formula  symmetry  case  theory  remark  conduction band minimum below the vacuum level [eV]  measured
ordered GaP0.2As0.8(11-20) slab  R3m  7.9 Å film  revTPSS  -  4.0  -
demicheleite-(I) (BiIS)  -  (010) surface, 8.3 Å film  PBEsol  -  4.1  BiIS (Pnma): electron affinity = 4.3 eV (film, nanostructure, UPS ionisation energy minus optical gap)
WMoTe4  Cm  sheet, 2 layers  LDA  doubtful  4.1  -
Mg4ZnO5  I4/m  (110) surface, 9.4 Å film  PBEsol  -  2.4  -